## RaAs3 (space group C2/m), La dopant on a Ra site, 1 out of 8
r2SCAN+SOC results
remark: doubtful: it includes the strain energy of another functional's geometry
energy of substitution: 0.03 eV

## Na4CdAs2 (space group R-3m)
hybrid DFT (HSE06) results
calculated band gap: 1.04 eV

## TaSn2S2Se4 (space group C2/m)
r2SCAN+D3(BJ) results
average interlayer spacing: 6.041 angstrom

## V2Pd5 (space group C2/c)
DFT (r2SCAN) results
net spin moment: 0.54 μB/atom

## SnSSe (space group P2/m)
rev-vdW-DF2 results
V/N: 24.7 A^3/atom

## Ta5NbIn2 (space group I4/mmm)
vdW-DF-cx results
D(E) averaged from about 0.4 eV below to about 0.4 eV above E_F: 0.593 states/eV per atom

## Mg3Cd2HgS6 (space group P3m1), Li dopant on a Hg site, 1 out of 4
DFT (r2SCAN) results
remark: doubtful: the moment doesn't fit the electron count, so bands are partly filled on this k-mesh
total magnetic moment per cell: 0.556 Bohr magnetons
maximum local spin moment: 0.107 Bohr magnetons

## Sc7Ga3N2 (space group Cmmm), neutral Ga antisite on the N site, supercell size: 24 atoms
r2SCAN+SOC results
D(E) averaged from about 0.4 eV below to about 0.4 eV above E_F: 0.581 states/eV per atom

## Ga2BN2P (space group Imm2), (100) facet, 8.0 Å slab
PBEsol+D3(BJ) results
remark: doubtful: it includes the strain energy of another functional's geometry
surface energy γ: 1.79 J/m^2

## La2H5 (space group I41/amd)
BLYP results
D(E) averaged from about 0.4 eV below to about 0.4 eV above E_F: 0.211 states/eV per atom

## Ag7Al (space group I4/mmm), (100) facet, 4.0 Å slab
HSEsol results
work function Φ: 4.41 eV

## Mg3VRh4 (space group P4/mmm), (110) facet, 4.3 Å slab
hybrid DFT (HSE06) results
calculated band gap: 0.00 eV

## NiIrCu12 (space group P-1)
DFT (r2SCAN) results
mean bond length at the Ir site for 12-fold coordination: 2.558 angstrom

## AlSnO3 (space group P-31m), Zn dopant on an Al site, 1 out of 6
DFT (PBEsol) results
energy of substitution: 6.28 eV

## hexagonal UPt3, (0001) facet, 9.9 Å slab
PBEsol+SOC results
remark: doubtful
D(E) averaged from about 0.2 eV below to about 0.2 eV above E_F: 1.684 states/eV per atom
maximum local spin moment: 1.229 Bohr magnetons
largest magnitude of the atomic orbital moment μ_L: 1.659 Bohr magnetons

## WPd4Au (space group Pmmm), Li dopant on a Pd site (next to 4 Au, 7 Pd and 1 W), 1 out of 24
r2SCAN+rVV10 results
D(E) averaged from about 0.4 eV below to about 0.4 eV above E_F: 0.535 states/eV per atom

## NiAs-type MgSe, neutral vacant Mg site, supercell size: 36 atoms
DD-RSH-CAM results
calculated width of the largest electronic gap close to E_F: 2.749 eV
maximum local spin moment: 0.164 Bohr magnetons
experiment: undoped MgSe (zinc blende, F-43m): band gap = 4.05 eV (300 K)

## KCd2F5 (space group Immm), (100) surface, 3.5 Å film
r2SCAN+D3(BJ)-ATM results
E_vac − E_CBM: 2.91 eV

## Bi3InSe6 (space group P21/m)
TASK results
calculated width of the largest electronic gap close to E_F: 1.136 eV
calculated ε(lowest unoccupied) − ε(highest occupied): 1.136 eV
experiment: Bi1.5In0.5Se3 (alloy, R-3m): band gap = 0.6 eV (film, optical)

## MgZr3Co2 (space group P4/mmm)
DFT (r2SCAN) results
remark: doubtful: it includes the strain energy of another functional's geometry
ΔH_f: -0.16 eV/atom

## GeScBiTe4 (space group I-4m2)
DFT (PBEsol) results
V/N: 30.6 A^3/atom

## Sc2AgGa (space group P4/mmm)
PET-OMAD-S (machine-learned potential) results
remark: without LO-TO splitting
highest optical phonon frequency at Γ: 212 cm⁻¹

## TaW (space group Fd-3m), (110) facet, 4.5 Å slab
DFT (r2SCAN) results
D(E) averaged from about 0.2 eV below to about 0.2 eV above E_F: 0.969 states/eV per atom

## Cs2As2P (space group Fmmm)
vdW-DF3-opt1 results
remark: doubtful: the cell and its end members may not have kept one structure
ΔE_mix vs. Fmmm Cs2As3 and Fmmm Cs2P3: 21.45 meV atom⁻¹